Computed values

1. RbCuZrS3 (Cmcm): revTPSS enthalpy of formation -1.31 eV/atom
2. skutterudite cobalt triarsenide (Im-3): r²SCAN cell volume per atom 17.2 Å³ per atom; vs measured: volume = 17.20 Å³/atom (diffraction)
3. mullite-type Bi2Ga4O9: LDA enthalpy of formation -1.95 eV/atom
4. barium zinc oxysulfide (BaZnOS) (Cmcm): rev-vdW-DF2 cell volume per atom 19.4 Å³ per atom; vs measured: volume = 19.47 Å³/atom (240 K, diffraction)